PBEsol+D3 gives wurtzite zinc selenide ((10-10) biaxial strain, ε = -1.2%) a computed minimum direct energy gap of 1.589 eV. Experiment gives unstrained ZnSe (wurtzite, P63mc) a band gap of 2.8 eV (0 K, direct).

CHGNet 0.3.0 (machine-learned potential) predicts that tetragonal TaTiN2 [No. 123] ((001) biaxial strain, ε = +1.6%) has a lowest zone-center optical phonon frequency (negative if imaginary) of -67.03 cm⁻¹.

PBEsol gives Mg2ZrO4 [Imma] (+3% uniaxial strain along [010]) a first-shell O bond distance (max.) of 2.128 Å and a ⟨ε_⊥⟩ of -0.918 %.

PBE predicts that Mn2TeSe [P3m1] (spins ferromagnetic) has a computed energy gap of 0.00 eV. Experiment gives Mn2TeSe (alloy, P63mc) a band gap of 2.7 eV (film, UV-visible optical transmission).

SevenNet-0 (machine-learned potential) gives monoclinic ordered Ga0.75Al0.25P [No. 8] ((010) in-plane biaxial strain of +2%, no out-of-plane cell relaxation) an E_strain of 8.586 meV atom⁻¹ and a direction-averaged in-plane stress σ_ip (positive for tension) of 3.193 GPa.

MACE-MPA-0 (machine-learned potential) predicts that hexagonal Ti3Ir3GeSi2 [No. 189] has a formation energy per atom of -0.85 eV/atom.

r2SCAN gives tetragonal BAlN2 [No. 115] ((001) biaxial strain, ε = -1%) a computed minimum direct energy gap of 3.698 eV.

WC predicts that tetragonal SbTe4 [No. 124] (in the NbTe4 lattice) (remark: doubtful) has a density of states within about 0.2 eV of the Fermi energy of 0.693 states/eV per atom.

PBE gives tetragonal Co4Zr3Ge6 [No. 139] a formation energy per atom of -0.52 eV/atom.

LDA+U predicts that rhombohedral BiMn2ScO6 [No. 146] ((0001) biaxial strain, ε = -2.4%) has a net magnetization of 0.80 μ_B/atom.

LDA gives monoclinic ordered Ge0.5Si0.5O2 [No. 7] ((001) biaxial strain, ε = -1.5%) a V/N of 14.1 Å³ per atom.

PBEsol predicts that rutile-type chromium dioxide ((110) biaxial strain, ε = -1.6%) has an a-axis length of 4.380 Å, a unit cell dimension c of 2.848 Å, a ρ of 5.105 g/cm3, an average nearest-neighbor distance ⟨d_NN⟩ of 1.867 Å, a shortest bond length from Cr to its first coordination sphere of 1.852 Å and a first-shell Cr bond distance (max.) of 1.893 Å. As measured, unstrained CrO2 (tetragonal, P42/mnm) has a = 4.41, c = 2.91 Å and a density of 4.89 g/cm³ (298 K).

r2SCAN predicts that YSc2InN4 [Pmm2] has a formation energy per atom of -1.55 eV/atom.

PBEsol predicts that TiAlC2 [P4/mmm] has a density of states within about 0.2 eV of the Fermi energy of 0.518 states/eV per atom, an average band velocity magnitude at E_F of 4.282 10⁵ m/s, a Voigt–Reuss–Hill shear modulus of 114.6 GPa, a Young's modulus (Voigt–Reuss–Hill average) of 293.9 GPa, a C11 of 396.3 GPa and a C12 of 167.8 GPa.

PBE predicts that monoclinic SnCSiO6 [No. 3] has a m_h* (harmonic average over directions) of 2.507 mₑ.

vdW-DF-cx predicts that rhombohedral In4NPAs2 [No. 160] has a density of states within about 0.2 eV of the Fermi energy of 0.093 states/eV per atom.

PET-OMat-S (machine-learned potential) predicts that trigonal Bi2SbSe3 [No. 156] (remark: doubtful: it includes the strain energy of another functional's geometry) has a formation energy per atom of -0.24 eV/atom.

PBE gives RuIr4Co3 [P2] (remark: doubtful) a V/N of 13.2 Å³ per atom.

PBE predicts that orthorhombic KBiZr2O6 [No. 25] has a V/N of 14.8 Å³ per atom.

PBE predicts that tetragonal Al4P2AsSb [No. 111] has a computed minimum direct energy gap of 0.579 eV.

PBE predicts that trigonal InGaAlSb3 [No. 156] has a formation energy per atom of -0.13 eV/atom.

PBE+U predicts that monoclinic CuPbVF7 [No. 5] has a formation energy per atom of -2.62 eV/atom.

PBEsol gives trigonal Ga5AlAs6 [No. 156] a Debye characteristic temperature from elastic data of 336.4 K.

r2SCAN gives Pb2ZrSnO6 [Pmm2] (+1.5% uniaxial strain along [100]) a V/N of 14.3 Å³ per atom.

LDA predicts that MgCd2ZnO4 [P3m1] (-1.5% biaxial strain in the (11-20) plane) has a computed energy gap of 0.28 eV.

PBE+D3(BJ) predicts that trigonal ordered ZrSe0.5Te1.5 [No. 156] (pressurized to 6 GPa) has a density of states within about 0.2 eV of the Fermi energy of 0.452 states/eV per atom.

r2SCAN predicts that orthorhombic ordered Ge0.4Si0.6 [No. 44] (under uniaxial strain of +1% in the [001] direction) has a m_h* (harmonic average over directions) of 0.172 mₑ, an E_strain of 0.832 meV atom⁻¹ and a tension-positive uniaxial stress of 1.275 GPa.

rev-vdW-DF2 gives tetragonal Al2Pb [No. 139] (remark: doubtful: it relaxed to a cell whose proportions differ from the given one's by over 8%; without LO-TO splitting) a top zone-centre optical mode of 201 cm⁻¹.

PET-OMAD-S (machine-learned potential) gives zinc-blende Sn0.5Ge0.5 a Voigt–Reuss–Hill shear modulus of 25.38 GPa, a Young's modulus (Voigt–Reuss–Hill average) of 64.97 GPa, a ΔE (vs. P3m1 phase) of -36.31 meV atom⁻¹, a ν (Hill average) of 0.280, a Vickers hardness predicted by an empirical model of 3.832 GPa and a v_L (polycrystal) of 3.861 km/s.

PBE gives orthorhombic NbAlB4 [No. 47] ((100) biaxial strain, ε = +2.4%) a first-shell B bond distance (max.) of 1.837 Å and an ε_zz (z normal to the (100) plane) of -0.850 %.

PET-OMAD-S (machine-learned potential) predicts that ZrNbCN [P4/mmm] has a formation energy per atom of -1.16 eV/atom.

WC predicts that tetragonal HfZr2SiO8 [No. 82] (pressurized to 20 GPa) has a m_e* of 1.28 mₑ.